First-principles data

A freestanding sheet of alpha-molybdenum ditelluride (1-layer slab) was studied in HSE06@PBE, where its calculated VBM–CBM gap equals 1.66 eV. When MoTe2 (P63/mmc) is measured, the optical gap is 1.1 eV (monolayer, direct). Within hybrid DFT (HSE06), the (100) surface of K4NaCl5 (#12) (film thickness 12.8 Å) is found to have a calculated VBM–CBM gap of 4.72 eV. Within hybrid DFT (HSE06), zinc-blende SiGe (F-43m) is found to have a calculated VBM–CBM gap of 1.12 eV. Experiment gives Si0.5Ge0.5 (alloy, amorphous) an optical gap of 1.45 eV (film, hydrogenated a-Si,Ge:H, about 50 at.% Ge, glow discharge, Tauc plot). Within DFT (r2SCAN), the (11-20) surface of Cr2SbTe (#187) (film thickness 8.0 Å) is found to have a calculated VBM–CBM gap of 0.00 eV. Y3TiO6 (#146) was studied in DFT (PBEsol), where its calculated VBM–CBM gap equals 0.00 eV. WMoS2Se2 (#187) was studied in hybrid DFT (HSE06), where its calculated VBM–CBM gap equals 1.38 eV. When WMoS2Se2 (alloy, P63/mmc) is measured, the optical gap is 1.74 eV (nanostructure, UV-Vis absorbance). Within HSE06@PBE, the (001) surface of PbCl2-type barium chloride (film thickness 18.7 Å) is found to have a calculated VBM–CBM gap of 6.40 eV. TlIn2SbS4 (#121) was studied in rSCAN, where its calculated VBM–CBM gap equals 0.89 eV. Within PBE+D3, Be4Si3GeAs4P4 (Cm) is found to have a calculated VBM–CBM gap of 0.00 eV. Within hybrid DFT (HSE06), a sheet of alpha-SnSe (Pnma) (2 layers) is found to have a calculated VBM–CBM gap of 1.32 eV. As measured, SnSe (alpha phase, Pnma) has a band gap of 1.4 eV (few layers, film, 6 layers, 4.2 K, scanning tunneling spectroscopy). AlBN2 (P-4m2) was studied in revPBE, where its calculated VBM–CBM gap equals 3.13 eV. zincospiroffite (Zn2Te3O8) was studied in HSE06@PBE, where its calculated VBM–CBM gap equals 4.83 eV. In experiments on it, the band gap is 3.75 eV (single crystal, optical absorption).